{"compound": "CaC6", "space_group": "P6_3/mmc", "system": "Zr atom occupying a Ca lattice site, 1 of 8 replaced", "method": "r2SCAN", "remark": "doubtful", "substitution energy [eV]": 1.25}
{"compound": "TlAsTe2", "space_group": "R3m", "system": "neutral Cu interstitial, 28 atoms per supercell, pure elements as reference", "method": "rev-vdW-DF2", "remark": "doubtful: it includes the strain energy of another functional's geometry", "formation energy [eV]": 0.62}
{"compound": "YLuSc2InN5", "space_group": "C2", "method": "HSE06", "density [g/cm³]": 7.060, "mean distance to the nearest neighbour [Å]": 2.283, "lattice constant a [Å]": 5.682, "lattice constant b [Å]": 16.56, "lattice constant c [Å]": 5.714, "β of the conventional cell [°]": 109.5}
{"compound": "Hf8Co4SnSb3", "space_group": "Cm", "method": "PET-OMat-S (machine-learned potential)", "shear modulus (Hill average) [GPa]": 52.14, "Young's modulus (Hill average) [GPa]": 136.1, "highest zone-centre vibration of the computed cell [cm⁻¹]": 241.8, "energy of mixing from Hf2CoSn and Hf2CoSb in the P21/m structure [meV/atom]": 0.829, "Poisson's ratio (Hill average)": 0.305, "longitudinal speed of sound in a polycrystal [km/s]": 4.033}
{"compound": "HfNb3C2N2", "space_group": "Cm", "system": "neutral C monovacancy (next to 2 Hf and 4 Nb), 32 atoms per supercell, pure elements as reference", "method": "PBEsol", "formation energy [eV]": 1.15}
{"compound": "Li2H6PtO6", "space_group": "P-3", "system": "Cd atom occupying a Li lattice site, 1 of 6 replaced", "method": "rSCAN", "net spin moment of the cell [μB]": 1, "largest spin moment on one atom [μB]": 0.206}
{"compound": "ZnGeO3", "space_group": "Pnma", "system": "P substituting for Zn, 1 in 8", "method": "PBEsol", "calculated widest gap near the Fermi level [eV]": 0.719, "calculated gap between filled and empty levels [eV]": 0.000}
{"compound": "Cu7Al3", "space_group": "C2/m", "system": "(110) surface, 14.3 Å film", "method": "HSE06", "calculated band gap [eV]": 0.00}
{"compound": "Al3GaSb4", "space_group": "P-43m", "method": "PET-MAD-S 1.6 (machine-learned potential)", "shear modulus (Hill average) [GPa]": 26.41, "Young's modulus (Hill average) [GPa]": 67.43, "elastic constant C11 [GPa]": 73.77, "elastic constant C12 [GPa]": 38.67, "elastic constant C44 [GPa]": 34.73, "Poisson's ratio (Hill average)": 0.277}
{"compound": "Co2TlSe2", "space_group": "I4/mmm", "method": "PBEsol+DMFT", "largest lasting moment of a d shell in the paramagnet [μB]": 0.507, "largest instantaneous moment of a d shell [μB]": 1.530, "mass enhancement of the quasiparticles": 1.701}
{"compound": "GeSiO4", "space_group": "Pc", "method": "PBE0@PBE", "calculated band gap [eV]": 7.13}
{"compound": "Mg4La2PtAg", "space_group": "Amm2", "system": "(010) surface, 11.0 Å film", "method": "HISS", "remark": "doubtful: it includes the strain energy of another functional's geometry", "surface energy [J/m²]": 0.97}
{"compound": "Sn3GeSi6", "space_group": "Cm", "method": "HSE06", "calculated widest gap near the Fermi level [eV]": 0.676, "calculated gap between filled and empty levels [eV]": 0.676}
{"compound": "AlB2", "space_group": "P6/mmm", "system": "Cu atom occupying an Al lattice site, 1 of 8 replaced", "method": "HSE06", "density of states within about 0.4 eV of the Fermi level [states/eV per atom]": 0.096}
{"compound": "TiAu4", "space_group": "C2/m", "method": "WC", "density of states within about 0.4 eV of the Fermi level [states/eV per atom]": 0.732}
{"compound": "LaAg2Si2", "space_group": "I4/mmm", "method": "r2SCAN", "lattice constant a [Å]": 4.312, "lattice constant c [Å]": 10.64, "density [g/cm³]": 6.898, "mean distance to the nearest neighbour [Å]": 2.638, "shortest distance between two atoms [Å]": 2.342, "expt.": "a = 4.295, c = 10.64 Å (diffraction)"}
{"compound": "SrPtNiGa2", "space_group": "P4/nmm", "system": "neutral Ga monovacancy (4-fold site), 30 atoms per supercell, pure elements as reference", "method": "PET-OMat-S (machine-learned potential)", "formation energy [eV]": 1.50}
{"compound": "Ba3SrRu4O12", "space_group": "Pm", "system": "Sc atom occupying a Ba lattice site (site 2 of 3), 1 of 6 replaced", "method": "PBEsol", "density of states within about 0.4 eV of the Fermi level [states/eV per atom]": 0.589, "spin polarisation near the Fermi level [%]": -13.32, "largest spin moment on one atom [μB]": 0.787}
{"compound": "Mo4SSe2Te5", "space_group": "Cm", "system": "As atom occupying a Se lattice site (site 2 of 2), 1 of 4 replaced", "method": "rVV10", "substitution energy [eV]": 1.13}
{"compound": "chalcopyrite CuAlS2", "space_group": "I-42d", "system": "Pb atom occupying an Al lattice site, 1 of 8 replaced", "method": "PBEsol", "substitution energy [eV]": 2.95}
{"compound": "(110) TiTa4Nb5 surface", "space_group": "P4/mmm", "system": "film thickness 9.3 Å", "method": "PET-OMat-S (machine-learned potential)", "surface energy [J/m²]": 1.97}
{"compound": "VMo5", "space_group": "Cmmm", "system": "(100) surface, 6.6 Å film", "method": "PBEsol", "remark": "doubtful", "density of states within about 0.2 eV of the Fermi level [states/eV per atom]": 1.077}
{"compound": "(010) CsAsH2 surface", "space_group": "Cm", "system": "film thickness 11.9 Å", "method": "HSE06", "electron affinity [eV]": 1.43}
{"compound": "Zn4SiGe3O12", "space_group": "R3", "method": "LC-ωPBE", "calculated band gap [eV]": 9.85}
{"compound": "(110) Mg3AuZn2 surface", "space_group": "P4/mmm", "system": "film thickness 7.0 Å", "method": "r2SCAN", "mean distance to the nearest neighbour [Å]": 2.810, "distance between the film's outermost nuclei [Å]": 4.815, "shortest distance between two atoms [Å]": 2.766}
{"compound": "Cd7ZnS5Se3", "space_group": "P3m1", "system": "As atom occupying a Se lattice site (site 1 of 3), 1 of 9 replaced", "method": "HSE06", "remark": "doubtful: it includes the strain energy of another functional's geometry", "substitution energy [eV]": 2.36}
{"compound": "Re2S3Te", "space_group": "P-1", "system": "Cl atom occupying a S lattice site (site 2 of 3), 1 of 18 replaced", "method": "r²SCAN+rVV10", "remark": "doubtful: it includes the strain energy of another functional's geometry", "substitution energy [eV]": 1.62}
{"compound": "hexagonal perovskite Ba5Nb4O15", "system": "Bi atom occupying a Nb lattice site (6-fold site), 1 of 4 replaced", "method": "PBEsol", "substitution energy [eV]": 7.24}
{"compound": "(001) β-TiCu4 surface", "system": "film thickness 19.2 Å", "method": "HSE06", "work function [eV]": 4.72}
{"compound": "Ba2InReO6", "space_group": "Fm-3m", "system": "Pb atom occupying an In lattice site, 1 of 4 replaced", "method": "HSE06", "density of states within about 0.4 eV of the Fermi level [states/eV per atom]": 0.013, "net spin moment of the cell [μB]": 7, "largest spin moment on one atom [μB]": 1.106}
{"compound": "NiCuTe", "space_group": "F-43m", "system": "neutral Ni self-interstitial, 24 atoms per supercell, pure elements as reference", "method": "PBEsol", "formation energy [eV]": 0.50}
{"compound": "(11-20) TiMo2SiC4 surface", "space_group": "P3m1", "system": "film thickness 8.3 Å", "method": "HSE06", "remark": "doubtful: this k-mesh is coarse for a metal", "ionization energy [eV]": 4.36}